We ran PET-OMat-S (machine-learned potential) on CoPt7Si8 in Pm and found that its formation energy per atom is -0.65 eV atom⁻¹.
We ran r2SCAN+rVV10 on Ga3O4 in Imma (on the lattice of Al3O4) and found that its near-Fermi-level density of states (DOS, window half-width ≈ 0.4 eV) is 0.150 states/eV per atom.
When ZrO2 in Pca2_1 is calculated with SevenNet-0+D3(BJ) (machine-learned potential), the cell volume per atom is 11.6 Å^3/atom. When it is measured, the volume is 11.28 Å³/atom (diffraction).
When TiMo in Cmmm is calculated with SCAN, the theoretical band gap is 0.00 eV.
When PbZnO2 in P4mm is calculated with LDA (remark: doubtful: it includes the strain energy of another functional's geometry), the formation energy per atom is -1.23 eV atom⁻¹.
When cubic LaAlO3 ((001) in-plane biaxial strain of +2.25%) is calculated with LDA (remark: without LO-TO splitting), the ω_max(Γ) is 754 cm-1.
When YSc2Al3N6 in C2/m is calculated with HSE06, the theoretical band gap is 1.83 eV.
When MoB in I41/amd (+3% biaxial strain in the (100) plane) is calculated with PBEsol, the cell volume per atom is 10.6 Å^3/atom. In experiments on unstrained MoB (I41/amd), the volume is 10.23 Å³/atom (diffraction).
We ran GFN1-xTB (tight binding) on GaAl2As3 in P3m1 ((0001) in-plane biaxial strain of +2.4%) and found that its cell volume per atom is 23.2 Å^3/atom.
We ran PBEsol on K2AgGaF6 in Fm-3m and found that its cell volume per atom is 15.4 Å^3/atom.
We ran PET-OMat-S+D3(BJ) (machine-learned potential) on BaSrHf2O6 in Fm-3m and found that its total energy with respect to the P4/mmm configuration with 33% unlike-atom pairs is 3.669 meV atom⁻¹.
We ran PBE on KSrCO3F in P-6m2 and found that its static dielectric constant ε0 is 11.9.
When Au2O3 in Fdd2 is calculated with r2SCAN (remark: doubtful: it includes the strain energy of another functional's geometry), the formation energy per atom is -0.17 eV atom⁻¹. Experiment gives it a formation enthalpy of -3 kcal/mol, or -0.026 eV/atom.
When Si3GeSn2 in I-4m2 (under an applied pressure of 3 GPa) is calculated with PBEsol, the cell volume per atom is 24.0 Å^3/atom.
When Ba2InNbO6 in P4/mmm is calculated with r2SCAN (remark: doubtful), the electron effective mass is 0.46 m_0.
We ran PBEsol on ordered W0.5Mo0.5Si2 in Cmmm ((100) in-plane biaxial strain of +3%) and found that its cell volume per atom is 14.1 Å^3/atom.